Ti₂CS₂ [I4/mmm], +2.25% shear strain between [110] and [001] by rVV10 -> electronic density of states near the Fermi level (within about 0.2 eV) 0.355 states/eV per atom, E_strained − E_unstrained 0.353 meV per atom, shear stress 0.280 GPa
RuIr₂Co [C2/m] by BLYP -> electronic density of states near the Fermi level (within about 0.2 eV) 1.182 states/eV per atom, mean carrier speed at the Fermi energy 4.210 10⁵ m/s, electron spin polarization in an energy window around E_F -5.67 %, largest atomic spin magnetic moment 1.099 μ_B
Co₃Cu₃Cd₂N₂ [P4̄m2] by DFT-PBE -> electronic density of states near the Fermi level (within about 0.2 eV) 0.463 states/eV per atom, electron spin polarization in an energy window around E_F -42.66 %, largest atomic spin magnetic moment 1.000 μ_B
ordered VSn₀.₅Ge₀.₅ [Pmmm] by DFT-PBEsol -> electronic density of states near the Fermi level (within about 0.2 eV) 0.826 states/eV per atom, mean carrier speed at the Fermi energy 3.541 10⁵ m/s
L12 Pd₃Pt by DFT-PBE -> electronic density of states near the Fermi level (within about 0.2 eV) 1.993 states/eV per atom, mean carrier speed at the Fermi energy 2.636 10⁵ m/s, G_VRH 51.69 GPa, Young's modulus (Voigt–Reuss–Hill average) 142.1 GPa, single-crystal elastic constant C11 231.8 GPa, single-crystal elastic constant C12 168.3 GPa
SrCaRu2O6 [Amm2] by DFT-PBE -> electronic density of states near the Fermi level (within about 0.2 eV) 0.707 states/eV per atom
NbW [Cmmm] by BLYP -> electronic density of states near the Fermi level (within about 0.2 eV) 0.651 states/eV per atom, mean carrier speed at the Fermi energy 7.337 10⁵ m/s
CsMn₂P₂ [I4/mmm] by MS2 -> electronic density of states near the Fermi level (within about 0.2 eV) 0.522 states/eV per atom, electron spin polarization in an energy window around E_F -54.82 %, largest atomic spin magnetic moment 2.072 μ_B; vs measured: ordered moment 2.94 μB (for Mn, 3.5 K, neutron powder diffraction)
La₂FeAlO₆ [P4/mmm], at 20 GPa by BLYP -> electronic density of states near the Fermi level (within about 0.2 eV) 0.253 states/eV per atom, electron spin polarization in an energy window around E_F -60.28 %
Fe₅Co₂Pt₂Ni [P4/mmm], +2% uniaxial strain along [110], other dimensions held by DFT-PBEsol -> electronic density of states near the Fermi level (within about 0.2 eV) 0.820 states/eV per atom, electron spin polarization in an energy window around E_F -56.38 %, largest atomic spin magnetic moment 2.788 μ_B, stress along the uniaxial loading direction (positive for tension) 6.040 GPa
Li₃In [Fm3̄m], -3% uniaxial strain along [110] by revPBE -> electronic density of states near the Fermi level (within about 0.2 eV) 0.397 states/eV per atom, mean carrier speed at the Fermi energy 8.453 10⁵ m/s
1T-RhTe2 [P-3m1], -2.4% biaxial strain in the (0001) plane by PBE+rVV10L -> electronic density of states near the Fermi level (within about 0.2 eV) 0.517 states/eV per atom, mean carrier speed at the Fermi energy 6.439 10⁵ m/s, E_strained − E_unstrained 11.63 meV per atom, average of the two in-plane principal stresses (tension taken as positive) -3.278 GPa